Simulation summary

When calcium cadmium bismuth fluoride (CaCdBiF) (space group P4/nmm) is calculated with SCAN, the calculated direct band gap is 0.420 eV.
We ran GGA-PBE on Ti<sub>6</sub>AlSiC<sub>4</sub> (space group P-6m2) ((0001) in-plane biaxial strain of +1%) (remark: doubtful: the average over energy may be far from the value at the Fermi level itself, and can even change the other way) and found that its mean density of states in a window of roughly ±0.4 eV centred on E<sub>F</sub> is 0.316 states/eV per atom.
We ran GGA-PBE on vanadium tantalum oxide (VTaO<sub>4</sub>) (space group Cmc2<sub>1</sub>) (remark: not the ground state) and found that its volumetric mass density is 6.738 g/cm³, its mean NN distance is 1.932 Å, its a-axis lattice constant is 3.573 Å, its unit cell dimension b is 16.25 Å, its lattice constant c is 5.022 Å and its average nearest-neighbor distance at the 7-coordinate V site is 2.168 Å.
When MoTeO4 (space group Cmmm) is calculated with TPSS, the calculated bandgap is 0.0 eV.
We ran GGA-PBEsol on Ag2InGaTe4 (space group I-4) and found that its B<sub>0</sub> is 47 GPa.
When strontium magnesium arsenide (SrMg<sub>2</sub>As<sub>2</sub>) (space group P-3m1) is calculated with MACE-MPA-0+D3(BJ) (machine-learned potential), the mean atomic volume is 24 Å³/atom.
We ran r2SCAN+rVV10 on lithium manganese oxide (LiMnO<sub>2</sub>) (space group R3m) (remark: not the ground state) and found that its mean density of states in a window of roughly ±0.2 eV centred on E<sub>F</sub> is 0.583 states/eV per atom, its average v<sub>F</sub> is 1.483 10⁵ m/s, its spin polarization around the Fermi energy is 100 % and its maximum site-projected spin moment is 3.801 μB. When LiMnO2 (Pmmn) is measured, the ordered moment is 3.69 μB (for Mn, 11 K, neutron powder diffraction).
When MnPSe3 (space group C2/m) (on the lattice of MnPS3) is calculated with rev-vdW-DF2 (remark: doubtful: the gap is so narrow that the bands may be crossed or inverted), the calculated bandgap is 0.1 eV. As measured, unstrained MnPSe3 (R-3) has a band gap of 2.29 eV (295 K, optical transmission).
When antifluorite Mg<sub>2</sub>Pb is calculated with GGA-PBEsol, the lowest optical phonon frequency at Γ (imaginary shown as negative) is 172.5 cm-1.
When tetragonal BaTiO<sub>3</sub> (space group P4mm) ([110], [001] shear strain component = +5.4%) is calculated with PET-OMat-S (machine-learned potential) (remark: doubtful: the cells may differ in a second way, such as a distortion that only some of them made, so their differences needn't come from the stated change), the energy relative to the unstrained structure is 7.248 meV/atom and the shear component of the stress tensor is 4.318 GPa.
When CoNi2Cu (space group P4mm) is calculated with GGA-PBEsol, the mean density of states in a window of roughly ±0.2 eV centred on E<sub>F</sub> is 1.105 states/eV per atom, the average v<sub>F</sub> is 2.605 10⁵ m/s, the spin polarization around the Fermi energy is -67.75 % and the maximum site-projected spin moment is 1.788 μB.
When Zn2HfGeO6 (space group R3) is calculated with HSE06@PBE, the calculated bandgap is 4.6 eV.
When MnP-type NiSi (space group Pnma) (+1.6% biaxial strain in the (001) plane) is calculated with GGA-PBE, the mean density of states in a window of roughly ±0.2 eV centred on E<sub>F</sub> is 0.253 states/eV per atom.
When 21R-SiC is calculated with GGA-PBE, the electron band mass is 0.51 m_0. Measurements on SiC (α, wurtzite, P63mc) find an electron mass of 0.6 m_e.
We ran GGA-PBEsol on In3Ga2P3As2 (space group Imm2) (+1% biaxial strain in the (001) plane) and found that its mean atomic volume is 24 Å³/atom.
When TaMoS<sub>2</sub>Se<sub>2</sub> (space group P3m1) is calculated with r2SCAN+rVV10, the mean density of states in a window of roughly ±0.4 eV centred on E<sub>F</sub> is 0.322 states/eV per atom.